Computed values

| compound | space group | system | method | ΔEf [eV per atom] | lab value |
|---|---|---|---|---|---|
| Tl5TeI3 | No. 1 | - | r2SCAN+rVV10 | -0.53 | - |
| RaNiSi | Cmce | - | DFT-r2SCAN | -0.41 | - |
| LiZn2AlTe4 | Pnma | - | r2SCAN+rVV10 | -0.63 | - |
| PrHoAl4 | No. 191 | - | DFT-r2SCAN | -0.53 | - |
| LaPd2Pb | No. 51 | - | r2SCAN+rVV10 | -0.76 | - |
| NiAs-type PtSn | No. 194 | - | DFT-PBE | -0.57 | formation enthalpy = -117 kJ/mol (give or take 0.022, at 298 K, by direct calorimetry) |
| L10 AgAu | P4/mmm | - | DFT-r2SCAN | -0.08 | Ag0.5Au0.5 (alloy, Fm-3m): formation enthalpy = -0.0412 eV/atom (solid solution) |
| Mg4Rh4Pd3P6 | No. 223 | - | DFT-r2SCAN | -0.72 | - |
| lead bromide fluoride | No. 129 | - | HSE06+D3 | -1.74 | - |
| LaThTc4 | No. 164 | - | DFT-PBE | -0.01 | - |
| TbNi3CuIn | No. 160 | - | DFT-r2SCAN | -0.35 | - |
| Ti2Nb3Si3 | P63/mcm | - | DFT-r2SCAN | -0.71 | - |
| potassium pentafluoroantimonate | No. 63 | - | DFT-r2SCAN | -2.83 | - |
| ZrGeSi | No. 63 | - | DFT-r2SCAN | -0.65 | - |
| La3IrIn | No. 221 | - | DFT-PBE | -0.44 | - |
| Mg2NH | Pmmn | - | DFT-r2SCAN | -0.67 | - |
| Eu2BiO2 | I4/mmm | - | DFT-r2SCAN | -2.42 | - |
| SrSiP2 | No. 122 | - | DFT-r2SCAN | -0.83 | - |
| tantalum disilicide | No. 139 | - | DFT-PBE | -0.41 | TaSi2 (P6222): formation enthalpy = -28 kcal/mol (approximate value) |
| InSn2TaO8 | No. 15 | - | DFT-r2SCAN | -2.21 | - |
| Na3BaLaO4 | No. 11 | - | DFT-r2SCAN | -2.28 | - |
| tantalum trioxide | No. 221 | - | DFT-r2SCAN | -2.40 | - |
| Hf2Bi | No. 12 | ISPIN = 1 | r2SCAN+rVV10 | -0.20 | - |
| B2 thallium monochloride | - | - | r2SCAN+rVV10 | -1.21 | formation enthalpy = -204.9 kJ/mol (298 K) |
| Nd2NiGe3 | Pmm2 | - | DFT-r2SCAN | -0.82 | - |
| CsLuO2 | No. 11 | - | r2SCAN+rVV10 | -2.92 | - |
| LaPdTl | No. 189 | - | DFT-r2SCAN | -0.75 | - |
| inverse spinel magnesium orthostannate | No. 74 | - | r2SCAN+rVV10 | -2.56 | - |
| CaPoO3 | No. 62 | - | DFT-r2SCAN | -2.02 | - |
| Pr3ZnPO4 | No. 166 | - | DFT-r2SCAN | -2.75 | - |
| Sc2CBr2 | No. 166 | - | r2SCAN+rVV10 | -1.53 | - |
| LaPdGa2 | No. 63 | ISPIN = 1 | DFT-r2SCAN | -0.80 | - |